As measured, ZnTe (F-43m) has a = 6.09 Å (zincblende, 300 K). PBE gives zinc telluride a lattice constant a of 6.191 Å.
r2SCAN+D3 predicts that C15 ZrMo<sub>2</sub> has a net magnetic moment of 0.00 μB/atom.
r2SCAN gives titanium trisulfide [P2<sub>1</sub>/m] a formation energy of -1.14 eV/atom.
optB88-vdW gives Fe2P-type Pt2Ge [P-62m] a formation energy of -0.31 eV/atom.
rVV10 gives Nb [Im-3m] a net magnetic moment of 0.00 μB/atom.
As measured, Y3Al5O12 (Ia-3d) has a C44 of 115 GPa (ultrasonic velocities). rVV10 predicts that yttrium aluminum garnet (YAG) has an elastic constant C33 of 307 GPa, an elastic constant C44 of 105 GPa and an elastic constant C66 of 105 GPa.
vdW-DF-cx gives langbeinite-type thallium cadmium sulfate a formation energy of -1.37 eV/atom.
Measurements on ThN (Fm-3m) find a = 5.167 Å (X-ray diffraction). vdW-DF3-opt2 predicts that rock-salt thorium mononitride has a lattice constant a of 5.153 Å.
B3LYP gives orthorhombic perovskite thulium orthoferrite a formation energy of -2.88 eV/atom.
When CoF2 (P42/mnm) is measured, a = 4.696, c = 3.179 Å (293 K, diffraction). BEEF-vdW predicts that rutile-type cobalt(II) fluoride has a lattice constant a of 4.793 Å and a lattice constant c of 3.246 Å.
When KClO4 (Pnma) is measured, the refractive index is 1.4737 (orthorhombic, at 589 nm, single value). r2SCAN predicts that barite-type potassium perchlorate (on the r2SCAN+rVV10 structure) (remark: of the electrons alone, at long wavelengths) has a refractive index of 1.50 and a birefringence of 0.00401.
When FeTe2 (Pnnm) is measured, the formation enthalpy is -17.3 kcal/mol (ε, 298 K). HSE06 predicts that marcasite iron ditelluride has a formation energy of -0.02 eV/atom.
As measured, HoPt2 (Fd-3m) has a = 7.591 Å (diffraction). PBE0 gives cubic Laves phase HoPt<sub>2</sub> a lattice constant a of 7.605 Å.
Measurements on LiIO3 (P63) find a band gap of 4.37 eV (room-temperature experimental gap). G₀W₀@r2SCAN gives hexagonal lithium iodate (on the r2SCAN structure) a calculated band gap of 6.27 eV.
vdW-DF2 predicts that CaFe<sub>4</sub>Sb<sub>12</sub> [Im-3] has a volume of 25.9 Å³/atom.
In experiments on BaTiO3 (Pm-3m), the volume is 12.86 Å³/atom (diffraction). rVV10 gives cubic barium titanate a volume of 13.1 Å³/atom.
BEEF-vdW gives B4C [Cm] a volume of 7.3 Å³/atom.
Experiment gives Co2TiSi (Fm-3m) a = 5.729 Å (powder X-ray diffraction). r2SCAN+D4 gives full-Heusler Co<sub>2</sub>TiSi a lattice constant a of 5.699 Å.
revPBE gives Pd<sub>2</sub>ZrGa [Fm-3m] a volume of 17.1 Å³/atom.
Experiment gives PbMoO4 (I41/a) a refractive index of 2.402 (wulfenite, tetragonal, at 671 nm) and a size of the birefringence of 0.12 (wulfenite, single crystal, at 589 nm). B3LYP gives wulfenite (lead molybdate) [I4<sub>1</sub>/a] (remark: of the electrons alone, at long wavelengths) a refractive index of 2.10 and a birefringence of 0.0697.
Experiment gives AlP (F-43m) a smallest direct gap of 3.62 eV (zincblende, 300 K, excitonic gap, photoluminescence). HSE06 gives zinc-blende aluminum phosphide (on the r2SCAN structure) a calculated least direct gap of 4.15 eV.
As measured, LaS (Fm-3m) has a bulk modulus of 89 GPa. HSE06 gives rock-salt LaS [Fm-3m] a bulk modulus of 87 GPa.
When Tl4CdI6 (P4/mnc) is measured, the optical gap is 2.8 eV (at an unstated temperature). AM05 gives Tl<sub>4</sub>CdI<sub>6</sub> [P4/mnc] a calculated band gap of 2.08 eV.
As measured, TbMnO3 (Pnma) has a highest zone-centre phonon of 644.4 cm⁻¹ (orthorhombic perovskite, single crystal, 300 K, far-infrared reflectivity). revTPSS predicts that terbium manganite [Pnma] (remark: without LO-TO splitting) has a highest zone-center phonon frequency of 641 cm-1.